Calculated properties

PBE0 gives rhombohedral gallium lutetium oxide GaLu₃O₆ in R3 a calculated energy band gap of 6.5 eV.
GW (G0W0@PBE) predicts that AlN in Fm-3m has a calculated energy band gap of 6.2 eV. When AlN (2H, P63mc) is measured, the band gap is 6.05 eV (direct).
GW (G0W0@PBEsol) gives w-boron nitride in P6₃mc (-2.25% biaxial (0001) strain at constant perpendicular cell length) a calculated energy band gap of 6.5 eV. As measured, unstrained BN (hexagonal, P63/mmc) has a band gap of 6.5 eV (approximate).
PBE gives GeHfO4 in P21 (on the lattice of GeTiO4) a calculated energy band gap of 4.2 eV.
PBEsol0 gives trigonal lanthanum bismuth indium oxide LaBiIn₂O₆ in P3̄m1 (-0.8% (0001) biaxial strain) a calculated energy band gap of 3.1 eV.
GW (G0W0@PBE) gives trigonal LiBS₂ (lithium metathioborate) in P3m1 (uniaxial [0001] strain of -1%) (remark: doubtful: the k-points may have missed a band edge, or a crossing of bands) a calculated energy band gap of 2.0 eV.
PBE+D3(BJ) gives Sr3Co2O5Cl2 in I4/mmm (-1.5% uniaxial strain along [110]) a calculated energy band gap of 0.0 eV.
PBE+rVV10L gives tetragonal CoNi₂Al₃ intermetallic in P4/mmm ([100]–[001] shear strain: +4.5%) a calculated energy band gap of 0.0 eV.
HSE06@PBE gives NaCaP in P-62m a calculated energy band gap of 2.2 eV.
HSE06@PBE gives trigonal calcium zinc phosphide CaZn₂P₂ in P3̄m1 a calculated energy band gap of 1.6 eV.
GW (G0W0@PBE) predicts that orthorhombic ordered GaP₀.₅As₀.₅ in Pmn2₁ has a calculated energy band gap of 1.8 eV. When GaP0.5As0.5 (alloy, F-43m) is measured, the band gap is 2.05 eV.
HSE06@PBE predicts that Li2BrCl in P4/mmm has a calculated energy band gap of 6.8 eV.
rev-vdW-DF2 predicts that tetragonal MoAs₂ (molybdenum diarsenide) in I4/mmm has a calculated energy band gap of 0.0 eV. As measured, MoAs2 (C2/m) has a band gap of 0 eV (a metal, no gap).
PBE+D4 predicts that orthorhombic AuO₂ (gold dioxide) in Cmcm has a calculated energy band gap of 0.0 eV.
GW (G0W0@PBE) predicts that SiZrO4 in Cmmm (at 3 GPa) has a calculated energy band gap of 3.3 eV. Experiment gives SiZrO4 (amorphous) at ambient pressure a band gap of 6.0 eV.
LDA predicts that tetragonal strontium zirconium lead oxide Sr₂ZrPbO₆ in P4/mmm has a calculated energy band gap of 0.7 eV.
GW (G0W0@PBE) gives tetragonal LiOH (lithium hydroxide) in P4/nmm (+2% (001) biaxial strain) a calculated energy band gap of 7.5 eV.
PW91 predicts that cubic silver yttrium gold chloride Ag₂YAuCl₆ in Fm3̄m has a calculated energy band gap of 0.0 eV.
PBE0 gives berndtite (tin(IV) sulfide) in P3̄m1 a calculated energy band gap of 2.8 eV. In the lab, it shows a band gap of 2.17 eV.
PBE gives cubic BaSrTi₂O₆ (BST50) in Fm3̄m a calculated energy band gap of 1.9 eV. As measured, BaSrTi2O6 (alloy, Pm-3m) has a band gap of 3.46 eV (film, optical absorption edge).
vdW-DF-C09 gives orthorhombic MgGeO₂ in Amm2 a calculated energy band gap of 1.0 eV.
HSE03 gives rhombohedral ordered Sc₀.₅In₀.₅N in R3̄m (-1.6% (0001) biaxial strain) a calculated energy band gap of 2.8 eV.
PBEsol predicts that a two-dimensional crystal of ordered GaSe₀.₅S₀.₅ has a calculated energy band gap of 2.3 eV.
HSE06 predicts that tetragonal ScTaO₄ (scandium tantalate) in I4̄m2 ([100] axis strained by +3%, remaining dimensions unchanged) has a calculated energy band gap of 4.1 eV.
HSE06 predicts that a sheet of Fe2AsI (+1% uniaxial strain in its plane, at right angles to a shortest lattice vector, other dimensions held) has a calculated energy band gap of 0.0 eV.
optB88-vdW gives ScInAl2N4 in I-4 (-3% biaxial strain in the (001) plane) a calculated energy band gap of 2.5 eV.
HSE06 predicts that rhombohedral ordered RuGe₀.₇₅Si₀.₂₅ in R3 (remark: doubtful: the step to a band edge, which was taken from another method's bands, may not hold here) has a calculated energy band gap of 0.6 eV.
PBE predicts that monoclinic ordered Si₀.₅Ge₂.₅N₄ in Pm (uniaxial [010] strain of +0.8%) has a calculated energy band gap of 2.2 eV.
HSE06 gives antifluorite magnesium plumbide (under 6 GPa pressure) a calculated energy band gap of 0.3 eV.
BLYP gives CaBi2O4 in Cmcm a calculated energy band gap of 1.2 eV.
PBE0@PBE gives a two-dimensional crystal of magnesium lead oxide MgPbO₂ (in-plane strain: -3%, biaxial) a calculated energy band gap of 4.6 eV.
HSE06@PBE gives tetragonal ZrO₂ (zirconium oxide) in P4₂/nmc (under 7.5 GPa pressure) a calculated energy band gap of 6.0 eV. Experiment gives ZrO2 (tetragonal, P42/nmc) at ambient pressure a band gap of 5.8 eV.